Cs2SrV4O12 (cesium strontium vanadium oxide) in #123, +3% uniaxial strain along [001], other dimensions held | DFT-PBEsol | calculated minimum direct band gap 2.555 eV
anhydrite (CaSO4) in Cmcm, -1.5% biaxial strain in the (010) plane | DFT-PBEsol | calculated minimum direct band gap 6.651 eV
FeCoPd in P3m1, +2% uniaxial strain along [0001] | MACE-MPA-0 (machine-learned potential) | V/N 13.2 Å³/atom
CdZn5SeTe5 in #156, +2.4% biaxial strain in the (11-20) plane | DFT-PBEsol | energy difference ΔE with respect to the unstrained lattice 9.016 meV per atom | mean in-plane stress (negative in compression) 2.131 GPa
GeSi2O6 in #5, +1% biaxial strain in the (001) plane | HSE06@PBE | calculated minimum direct band gap 6.655 eV
VNbCN in #25 | DFT-r2SCAN | density of electronic states g(E) within roughly 0.2 eV on either side of the Fermi level 0.518 states/eV per atom
SnGe (tin germanide) in #166 | rSCAN (remark: doubtful: it includes the strain energy of another functional's geometry) | formation enthalpy 0.14 eV per atom
BiSbSeTe2 in #44, +1.5% uniaxial strain along [100] | DFT-PBE | density of electronic states g(E) within roughly 0.2 eV on either side of the Fermi level 0.642 states/eV per atom | energy difference ΔE with respect to the unstrained lattice 0.089 meV per atom | axial stress under uniaxial loading (tensile positive) 0.223 GPa
CdZnSSe in #156 | GW (G0W0@PBE) | calculated band gap 1.90 eV [measured: Cd0.5Zn0.5S0.5Se0.5 (wurtzite, P63mc): band gap = 2.43 eV (film, 300 K, optical transmission)]
CdZnTe2 in P3m1 | MACE-MPA-0 (machine-learned potential) | V/N 33.2 Å³/atom
rhombohedral LN in #161, started as Cc | WC (remark: doubtful: it includes the strain energy of another functional's geometry) | ΔE relative to R-3 -21.59 meV per atom
GaBNAs in #156 | LAK | density of electronic states g(E) within roughly 0.4 eV on either side of the Fermi level 0.244 states/eV per atom
platinum(IV) sulfide in #164 | r²SCAN+rVV10 (remark: doubtful: it relaxed to a cell whose proportions differ from the given one's by over 8%) | V/N 18.7 Å³/atom [measured: volume = 18.26 Å³/atom (diffraction)]
BaPbTi2O6 (barium lead titanium oxide) in #99 | DFT-PBEsol | formation enthalpy -2.81 eV per atom
ScBiFe2O6 in R3, no spin | DFT (LDA) | V/N 9.9 Å³/atom
titanium(II) selenide in #194, +1.2% biaxial strain in the (0001) plane | rev-vdW-DF2 | density of electronic states g(E) within roughly 0.2 eV on either side of the Fermi level 0.696 states/eV per atom | energy difference ΔE with respect to the unstrained lattice 2.485 meV per atom | mean in-plane stress (negative in compression) 1.967 GPa
SnHf3O8 in Cmmm | PET-MAD-S 1.6+D3(BJ) (machine-learned potential) | V/N 12.4 Å³/atom
Zr3GeO8 in #12, on the lattice of Sn3GeO8 | HSE06@PBE | calculated minimum direct band gap 4.062 eV
Y2Ni3SbCl in #160 | MACE-MPA-0 (machine-learned potential) (remark: without LO-TO splitting) | ω_max(Γ) 231 cm-1
SiGeO4 in Cmmm, +3% uniaxial strain along [001], other dimensions held | HSE06@PBE | calculated band gap 4.04 eV
WTiV2S8 in C2/m | r²SCAN+rVV10 | density of electronic states g(E) within roughly 0.4 eV on either side of the Fermi level 0.524 states/eV per atom | spin polarization P close to the Fermi level 45.76 % | maximum spin magnetic moment on a single atom 1.397 μ_B
SbAl3P3As in #25 | DFT-PBE | ρ_calc 3.217 g cm⁻³ | avg. NN distance rNN 2.450 Å | lattice parameter a 4.003 Å | unit-cell edge length b 4.010 Å | unit-cell parameter c 11.91 Å | mean Sb-site bond distance (CN = 4) 2.737 Å
NaScMn4As4 (sodium scandium manganese arsenide) in #12, +2% biaxial strain in the (010) plane | DFT-PBE | density of electronic states g(E) within roughly 0.2 eV on either side of the Fermi level 0.602 states/eV per atom | spin polarization P close to the Fermi level -11.35 % | maximum spin magnetic moment on a single atom 2.032 μ_B
orthorhombic zinc monoantimonide, -1% uniaxial strain along [100] | DFT-r2SCAN | longest Zn–X distance (X = first-shell neighbor) 2.840 Å | strain averaged over the two transverse directions 0.242 %